DFT results

We ran DFT (r2SCAN) on ilmenite-type MnGeO3 (R-3) and found that its unit-cell parameter a is 5.017 Å, its lattice constant c is 14.37 Å, its ρ_calc is 5.585 g/cm³, its average nearest-neighbour interatomic distance is 1.919 Å, its minimum distance from O to its nearest neighbors is 1.878 Å and its largest O–ligand distance in the first coordination shell is 2.085 Å. Experimentally, it has a = 5.015 Å (ilmenite, high-pressure phase). Experimentally, MnGeO3 (orthopyroxene (enstatite type), Pbca) has a density of 4.777 g/cm³ (X-ray lattice constants).
We ran DFT-PBEsol on CuGa5Se8 (P-42m, No. 111) and found that its E_f is -0.53 eV atom⁻¹.
When ScInB2O6 (R-3, No. 148) (+1.2% strain applied along the [1-100] axis) is calculated with PET-MAD-S 1.6 (machine-learned potential), the strain energy per atom is 1.042 meV atom⁻¹ and the uniaxial tensile stress (negative in compression) is 2.743 GPa.
When Rh2O3(II)-type Ga2O3 is calculated with HSE06@PBE, the calculated lowest direct band-gap energy E_dir is 4.277 eV. When Ga2O3 (β, C2/m) is measured, the smallest direct gap is 4.9 eV (ARPES).
We ran PBEsol+U on tetragonal SrTiO3 (I4/mcm, No. 140) (-1% strain applied along the [001] axis) and found that its volume per atom is 12.1 A^3/atom. As measured, unstrained SrTiO3 (I4/mcm) has a volume of 11.84 Å³/atom (diffraction).
When Rb4Co3ZnF12 (Cmmm, No. 65) is calculated with DFT (r2SCAN), the largest local magnetic moment (spin contribution) is 2.760 Bohr magnetons.
When B20 RuSi is calculated with PET-OMat-S (machine-learned potential), the shear modulus (VRH average) is 86.82 GPa, the E_Hill is 226.3 GPa, the elastic modulus C11 is 260.1 GPa, the elastic modulus C12 is 157.4 GPa, the elastic modulus C44 is 123.4 GPa and the Hill-averaged Poisson ratio is 0.303.
We ran PBE+D3(BJ) on rock-salt BeTe and found that its bulk elastic modulus is 75 GPa. When BeTe (zinc blende (B3), F-43m) is measured, the bulk modulus is 66.8 GPa (powder, 300 K).
We ran MACE-MPA-0 (machine-learned potential) on PbGeSSe (Pmc21) and found that its E_f is -0.39 eV atom⁻¹.
When Sc2InGaO6 (R3) (-3% uniaxial strain along [0001], other dimensions held) is calculated with revPBE, the directional harmonic mean hole mass ⟨1/m_h*⟩⁻¹ is 1.477 m_0.
We ran DFT-PBE on Ba2Mn5C4 (Fmm2, No. 42) and found that its largest local magnetic moment (spin contribution) is 2.620 Bohr magnetons.
When Bi2Se3 (Pnma, No. 62) ((010) plane strained biaxially by -0.8%) is calculated with PBE+D3(BJ), the volume per atom is 27.2 A^3/atom. As measured, unstrained Bi2Se3 (Pnma) has a volume of 28.11 Å³/atom (diffraction).